{"formula": "KCu3S2", "sg": "C2/m, monoclinic", "xc": "rev-vdW-DF2", "volume [Å³ per atom]": 17.7, "lab value": "volume = 18.23 Å³/atom (diffraction)"}
{"formula": "Ni4B3", "sg": "Pnma", "xc": "GGA-PBE", "volume [Å³ per atom]": 8.4, "lab value": "volume = 8.36 Å³/atom (diffraction)"}
{"formula": "rock-salt KI", "xc": "revPBE+D3", "longitudinal speed of sound [km/s]": 2.53, "transverse speed of sound [km/s]": 1.39, "Debye temperature [K]": 121, "lab value": "longitudinal speed of sound = 2.57 km/s (298 K), transverse speed of sound = 1.371 km/s (NaCl structure, polycrystal, derived from elastic constants and density, VRH average), Debye temperature = 131 K (single crystal)"}
{"formula": "tetragonal FeTe", "xc": "revPBE+D3", "energy of formation [eV per atom]": -0.06}